First-principles data

Compound & Symmetry & Method & Result & experiment \\
\hline
La3Te4 & #220 & r2SCAN+rVV10 & zero-point volume expansion 0.31 % of volume; equilibrium volume at 300 K 32.64 Å3/atom; density ρ at T = 300 K 6.74 g cm⁻³; bulk modulus without zero-point or thermal effects 56 GPa; 0 K bulk modulus 55 GPa; 300 K bulk modulus 52 GPa & volume = 31.88 Å³/atom (diffraction), bulk modulus = 50 GPa (experimental value quoted in Table 1) \\
Al2(CN2)3 & R-3c & r2SCAN & max. phonon frequency 2316 cm-1; mean phonon frequency 664 cm-1; Debye temperature θD from the average phonon frequency 1273 K; largest gap in the vibrational density of states (VDOS) 681 cm-1; vibrational zero-point energy 123.5 meV per atom; heat capacity per unit mass at constant volume and 298 K 0.925 J/(g K) & - \\